formula & symmetry & case & method & remark & result & experimental value \\
\hline
Rb2TeSe4 & C2/m & - & HSE06 & - & calculated energy gap 1.67 eV & - \\
AlB2-type zirconium diboride & - & - & r2SCAN & - & ρ 6.07 g/cm^3; atomization energy per atom 7.09 eV atom⁻¹; density of states at the Fermi level 0.09 per eV per atom & density 6.09 g/cm³ (X-ray density), cohesive energy 7.11 eV per atom (hexagonal, atomization energy from thermochemical data at 298 K) \\
rhombohedral silver tantalate & R-3c & - & r2SCAN & - & V/N 12.1 Å³/atom & AgTaO3 (R3c): volume 12.10 Å³/atom (diffraction) \\
trigonal TmPtOS2Cl & P-3m1 & - & r²SCAN+rVV10 & - & ρ 7.12 g/cm^3; E_compound − E_competing phases 16 meV per atom & - \\
cubic Sr3PbS4 (strontium lead sulfide) & Pm-3m & - & HSE06 & - & net magnetization 0.00 Bohr magnetons per atom & - \\
trigonal intermetallic V5Al & P-3m1 & - & LDA & - & TD-DFT optical penetration depth δ_p at λ = 30.4 nm 20.7 nm; TD-DFT optical penetration depth δ_p at λ = 58.4 nm 14.3 nm; reflectance at a wavelength of 30.4 nm from time-dependent density functional theory 0.58 %; reflectance at a wavelength of 58.4 nm from time-dependent density functional theory 12.7 % & - \\
rhombohedral cesium tin fluoride & R3m & - & r2SCAN & - & V/N 22.8 Å³/atom & CsSnF3 (P21/c): volume 22.72 Å³/atom (296 K, diffraction) \\
rhombohedral LiAgNb2O6 (lithium silver niobium oxide) & R-3 & - & r²SCAN+rVV10 & - & formation enthalpy -2.45 eV atom⁻¹ & - \\
BaZnO2 & P3121 & - & r2SCAN & - & high-frequency dielectric constant 3.88; lowest Γ-point optical vibrational wavenumber 76 cm^-1; wavenumber of the highest vibrational mode at the Brillouin zone center with TO–LO splitting 629 cm^-1; mean infrared-active phonon frequency 179 cm^-1 & - \\
monoclinic W2TcAsSe5 & Cm & - & HSE06 & - & calculated minimum direct energy gap 1.55 eV & - \\
K2TeI2Cl4 & I4/m & - & an independent-particle absorption spectrum (r²SCAN, shifted to HSE06's gap) & - & high-frequency dielectric constant ε_∞ in the independent-particle approximation 4.49; polarization anisotropy of the absorption onset 0.01 eV; calculated absorption onset offset E_onset − E_g 0.26 eV & - \\
hexagonal actinium iodide & P63/m & - & DD-r²SCANH with spin-orbit coupling & - & E_g^dir − E_g (DD-r2SCANH) 0.00 eV & - \\
cubic K4TiO4 (potassium titanium oxide) & P-43m & - & HSE06 & - & V/N 18.6 Å³/atom & - \\
LiAu2In & Fm-3m & - & r2SCAN & - & ρ 12.20 g/cm^3; E_compound − E_competing phases 8 meV per atom; atomization energy per atom 3.14 eV atom⁻¹; density of states at the Fermi level 0.25 per eV per atom & - \\
triclinic Na3Sn2Cl7 (sodium tin chloride) & P1 & - & r²SCAN+rVV10 & - & static dielectric constant 11.0 & - \\
orthorhombic CsNaPdP2 (cesium sodium palladium phosphide) & Cmcm & - & r²SCAN+rVV10 & without LO-TO splitting & ω_max(Γ) 500 cm^-1 & - \\
orthorhombic LuSeBr & Pmmn & - & r²SCAN+D4, averaged at 300 K & - & ⟨m_h*⟩ 0.69 mₑ & - \\
tetragonal NaAcBi2Te (sodium actinium bismuth telluride) & P4/nmm & - & rev-vdW-DF2 & - & ρ 8.21 g/cm^3; E_compound − E_competing phases 13 meV per atom; density of states at the Fermi level 0.39 per eV per atom & - \\
hexagonal ZrRuSb (zirconium ruthenium antimonide) & P63mc & element: Sb & PBEsol, harmonic & - & DFT-PBEsol per-axis ⟨u²⟩^(1/2) of Sb at T = 298 K 0.076 Å & - \\
orthorhombic Rb2NaGaSb2 (rubidium sodium gallium antimonide) & Ibam & - & r²SCAN+rVV10 & - & formation enthalpy -0.57 eV atom⁻¹ & - \\
tetragonal vanadium(III) oxybromide & P4/mmm & - & r²SCAN+rVV10 & - & ρ 4.67 g/cm^3; E_compound − E_competing phases 377 meV per atom; atomization energy per atom 4.73 eV atom⁻¹; density of states at the Fermi level 0.54 per eV per atom & VOBr (Pmmn): density 4.53 g/cm³ (X-ray density) \\
Pb2OSe & P21/m & - & r²SCAN+rVV10 & - & calculated minimum direct energy gap 1.02 eV & - \\
LaAg(CO3)2 & R3 & - & PBEsol, quasi-harmonic to first order & - & direction-averaged linear CTE at 300 K from PBEsol 22.9 10⁻⁶/K; mode-averaged Grüneisen parameter at 300 K calculated with the PBEsol functional 1.29 & - \\
monoclinic LaTiNbO6 (lanthanum titanium niobium oxide) & Cm & - & HSE06 & - & calculated minimum direct energy gap 4.92 eV & - \\